First-principles data

Crystal  Symmetry  System  Theory  Remark  Computed VBM–CBM gap [eV]  lab value
β-cristobalite SiO2  I-42d  +2.25% [100]/[001] shear strain  HSE06  -  7.56  unstrained SiO2 (amorphous, fused silica): band gap = 9.0 eV (298 K)
Rb2MoWCl12  R-3m  +1.5% biaxial strain in the (0001) plane  PBEsol  -  0.00  -
vacancy-ordered double perovskite PtCs2Cl6  Fm-3m  uniaxial strain ε = -0.8% along [110]  HSE06  -  3.44  unstrained PtCs2Cl6 (Fm-3m): optical gap = 2.16 eV (powder)
SnPb2SrTe3S  Pm  uniaxial strain ε = -2% along [100]  LAK  -  0.92  -
ordered Al0.5Ga0.5N  P3m1  uniaxial strain ε = +1.2% along [11-20]  HSE06  -  3.72  -
Al4Cu2Ru  Cmmm  -  AM05  -  0.00  -
ordered Y2Se0.5Te2.5  C2/m  (010) in-plane biaxial strain of +2.4%, no out-of-plane cell relaxation  r2SCAN  doubtful: the gap is so narrow that the bands may be crossed or inverted  0.14  -
PbHfS3  R3c  -1.6% biaxial strain in the (0001) plane  B1WC  -  1.86  -
AgGaCl3Br  P1  -  DD-PBE0  -  5.89  -
GeC  P3m1  at p = 2 GPa  GFN1-xTB (tight binding)  -  3.16  -
MgSiN2  Cm  -  GW (G0W0 from HSE06)  -  4.38  MgSiN2 (Pna21): band gap = 5.6 eV (X-ray emission and absorption)
Au2ClF3  C2  +5.4% [001]/[010] shear strain  HSE06+D3(BJ)  -  0.56  -